Computed values

crystal; space group; system; functional; remark; result; lab value
BaLa₂O₆Ru; #148; Lu incorporated on the La sublattice, 1 in 8; PBEsol+DMFT; -; "largest lasting moment of a d shell in the paramagnet 1.727 μB; largest instantaneous moment of a d shell 2.093 μB"; -
O₃SiZn; #30; -; PBEsol; -; volume 9 Å³/atom; O3SiZn (C2/c): volume = 11.05 Å³/atom (diffraction)
GeS₂; #122; Si incorporated on the Ge sublattice, 1 in 16; r²SCAN; -; "lattice constant a 5.672 Å; lattice constant c 8.992 Å; mean distance from the doped site to its 4 nearest neighbours 2.137 Å; change in volume per atom -0.497 %"; -
Ba₃Ca₄; #139; (101) face, 9.2 Å film; r²SCAN; -; work function 2.6 eV; -
La₄Rh; #141; Sr incorporated on the La sublattice, 1 in 24; r²SCAN; -; density of states within about 0.4 eV of the Fermi level 1.162 states/eV per atom; -
Ir₂K₂Se₃Te; #8; -; PBEsol; doubtful; mean electron mass 0.29 m_e; -
CdGeK₂Se₄; #121; (100) face, 7.9 Å film; HSE06; -; "mean distance to the nearest neighbour 2.649 Å; distance between the film's outermost nuclei 6.839 Å; shortest distance between two atoms 2.370 Å"; -
CuRh₈; #139; (110) face, 5.6 Å film; r²SCAN; -; surface energy 2.4 J/m2; -
C₃HfNTi₃; #160; Zr incorporated on the Hf sublattice, 1 in 4; PET-OMat-S (machine-learned potential); -; substitution energy 0.3 eV; -
TaSnSe2; P-6m2; (11-20) surface, 8.5 Å film; r²SCAN-L; -; work function 4.2 eV; -
rhombohedral BiFeO3; R3c; As substituting for O, 1 in 18; RS-DDH; -; "net spin moment of the cell 1 μB; largest spin moment on one atom 4.008 μB"; -
CrMnV₂; #123; Mo incorporated on the Mn sublattice, 1 in 8; r²SCAN; -; "lattice constant a 4.086 Å; lattice constant c 2.888 Å; mean distance from the doped site to its 8 nearest neighbours 2.548 Å; change in volume per atom 1.527 %"; -